With DFT-PBE, we obtain for neutral V_Si (next to 4 Ge) in SnSi2CGe2 (Imm2, no. 44) (30-atom cell) a DOS within ~0.4 eV of E_F of 0.204 states/eV per atom. With DFT-HSE06, we obtain for Mg3ZnCdO5 (P2/m, no. 10) (remark: doubtful: it includes the strain energy of another functional's geometry) a ΔH_mix relative to Mg3Zn2O5 (R-3m) and Mg3Cd2O5 (R-3m) of 25.89 meV/atom. Calculations on the (001) face of gray tin (elemental tin) (10.0 Å film, hydrogen-capped) with revPBE yield a valence band maximum below the vacuum level of 4.74 eV. With DFT-PBEsol, we obtain for As_S in a sheet of GaSBr (8.33% As) a vertical distance between the top and bottom atoms of 5.812 Å, an average distance from the impurity site to the 4 nearest atoms of 2.536 Å and a change in the in-plane area per atom of -0.654 %. With DFT-PBE, we obtain for NbW6 (Fmmm, no. 69) a DOS within ~0.4 eV of E_F of 0.435 states/eV per atom. Calculations on Sc2GaAlO6 (R3, no. 146) with DFT-PBE yield an orientationally averaged effective hole mass (harmonic average) of 1.171 m₀. Calculations on the GaAlO3 (11-20) surface (R3m, no. 160) (10.8 Å film) with DFT-PBEsol yield a CBM depth below vacuum of 4.55 eV. With DFT-PBEsol, we obtain for the Sc2AlN3 (100) surface (C2/m, no. 12) (9.2 Å film) an average nearest-neighbour interatomic distance of 2.043 Å, a film thickness (nucleus to nucleus) of 7.675 Å and a minimum nearest-neighbour distance of 1.949 Å. Calculations on a sheet of InGaSeTe (P3m1) (1 layer) with PBE+D3(BJ) yield a formation energy from the elements of -0.32 eV per atom. With DFT (LDA), we obtain for Ga substituting for Ge in GeSi7 (R3) (1 in 4) (remark: doubtful: it includes the strain energy of another functional's geometry) a substitutional energy of 0.14 eV. With PW91, we obtain for the Co2ZrSi2 (100) surface (I4/mmm, no. 139) (3.7 Å film) a WF of 4.67 eV. Calculations on the MgZnSSe (11-20) surface (P3m1, no. 156) (8.1 Å film) with HSEsol yield a valence band maximum below the vacuum level of 6.82 eV. With r2SCAN+SOC, we obtain for a neutral Si vacancy (site 2 of 3) in Si4GeSn3 (P2) (32-atom cell) a DOS within ~0.4 eV of E_F of 0.182 states/eV per atom. With DFT-PBE, we obtain for a sheet of MnPtS4 a formation energy from the elements of -0.43 eV per atom. Calculations on the FeNi2 (001) surface (I4/mmm, no. 139) (10.6 Å film) with DFT-PBE yield a net magnetization of 1.32 Bohr magnetons per atom. As measured, BaZn2P2 (I4/mmm) has an ionisation energy of 4.9 eV (powder, photoelectron yield spectroscopy). With revPBE, we obtain for the ThCr2Si2-type BaZn2P2 (101) surface (11.4 Å film) a valence band maximum below the vacuum level of 4.45 eV. With DFT-PBE, we obtain for the (11-20) surface of MoSiC2 (P3m1) (9.4 Å film) a DOS within ~0.2 eV of E_F of 0.397 states/eV per atom. Measurements on SrBi2O6 (P-31m) find an optical gap of 2.0 eV (diffuse reflectance). With DFT-r2SCAN, we obtain for SrBi2O6 (P-31m, no. 162) a calculated band-gap energy of 1.77 eV. Calculations on Pb2STe (C2/m) with PET-OMAD-S (machine-learned potential) yield a formation energy from the elements of -0.43 eV per atom. Calculations on Sc4Al3Ru (Im-3m, no. 229) with PET-OMat-S (machine-learned potential) yield a bulk modulus B_0 of 93 GPa. With PET-OMAD-S (machine-learned potential), we obtain for the Al3N2As (11-20) surface (P3m1, no. 156) (8.2 Å film) a surface formation energy of 0.54 J m⁻². Calculations on neutral Ga_Se in a sheet of GaSe (gallium monoselenide) (32-atom cell) with DFT-PBEsol (remark: doubtful) yield a CBM depth below vacuum of 4.50 eV. Calculations on neutral V_Sr in SrCuP (P63/mmc, no. 194) (24-atom cell) with DFT-r2SCAN yield a DOS within ~0.4 eV of E_F of 0.207 states/eV per atom. With DFT (LDA), we obtain for As substituting for Se in VSe2 (P-3m1) (under +1.5% of biaxial strain in the (0001) plane, 1 in 16) (remark: doubtful) a total magnetic moment per cell of 0.213 μB.